Simulation summary

PET-OMat-S (machine-learned potential) run on HgCu4 [I4/m], -2% uniaxial strain along [110] finished: cell volume per atom = 13.8 Å^3/atom
HISS run on HfFeIrAl [#216] finished: cell volume per atom = 14.4 Å^3/atom
PET-OMat-S+D3(BJ) (machine-learned potential) run on ScGaN2 [#166], -1% uniaxial strain along [0001] finished: cell volume per atom = 10.3 Å^3/atom
MS1 run on TiW2 [#227] finished: cell volume per atom = 17.0 Å^3/atom
PET-OMat-S+D3(BJ) (machine-learned potential) run on HfSeS [P2/m] finished: cell volume per atom = 23.0 Å^3/atom
N12 run on Mo3Pb [Pm-3n] finished: cell volume per atom = 16.9 Å^3/atom
DFT (PBEsol) run on Al3BN2P2 [Pm] finished: cell volume per atom = 13.1 Å^3/atom
r2SCAN+D3(BJ) run on TiSnS4 [#164] finished: cell volume per atom = 21.1 Å^3/atom
DFT-LDA run on CaAuP [#38] finished: cell volume per atom = 20.0 Å^3/atom [observed: CaAuP (P63/mmc): volume = 20.47 Å³/atom (diffraction)]
MACE-MPA-0+D3(BJ) (machine-learned potential) run on In2SnTeO8 [#65], at 2 GPa finished: cell volume per atom = 12.5 Å^3/atom
optPBE-vdW run on Ni2AuIn [#123] finished: cell volume per atom = 15.1 Å^3/atom
MACE-MPA-0 (machine-learned potential) run on AlInGa2S4Se2 [P1], +0.8% uniaxial strain along [010] finished: cell volume per atom = 25.3 Å^3/atom
HSE06 hybrid DFT run on Cs2SrMg2S4 [C2/m] finished: cell volume per atom = 30.0 Å^3/atom
PET-MAD-S 1.6 (machine-learned potential) run on LaTa2Ir2 [#139] finished: cell volume per atom = 21.2 Å^3/atom
r2SCAN meta-GGA run on cubic trisodium antimonide, +0.5% uniaxial strain along [001] finished: cell volume per atom = 25.8 Å^3/atom [observed: unstrained Na3Sb (P63/mmc): volume = 29.48 Å³/atom (diffraction)]
r2SCAN meta-GGA run on Pd3In [Pm-3m] finished: cell volume per atom = 16.0 Å^3/atom
vdW-DF2 run on HfPdCuIn [#44] finished: cell volume per atom = 18.6 Å^3/atom
optB86b-vdW run on AuCdI3 [#12] finished: cell volume per atom = 34.8 Å^3/atom
DFT-LDA run on Sr2Mg2PdPtSi4 [C222], +0.75% biaxial strain in the (100) plane finished: cell volume per atom = 18.9 Å^3/atom
PET-OMat-S (machine-learned potential) run on ZrSnO4 [Pc] finished: cell volume per atom = 12.2 Å^3/atom
Stillinger-Weber (force field) run on Cd3Zn3SeTe5 [#156] finished: cell volume per atom = 30.0 Å^3/atom
mBEEF run on SrCu2Ga [#12] finished: cell volume per atom = 21.0 Å^3/atom [observed: SrCu2Ga (R-3m): volume = 20.96 Å³/atom (diffraction)]
r2SCAN+rVV10 run on BN [P-6m2], +1% uniaxial strain along [0001] finished: cell volume per atom = 8.9 Å^3/atom [observed: unstrained BN (F-43m): volume = 5.91 Å³/atom (diffraction)]
r2SCAN meta-GGA run on Zn6SeS5 [#189] finished: cell volume per atom = 16.8 Å^3/atom